crystal; symmetry; theory; average volume per atom [A^3/atom]; lab value
calcite-type gallium orthoborate; R3̄c, no. 167; GGA-PBEsol; 8.6; volume 8.53 Å³/atom (100 K, diffraction)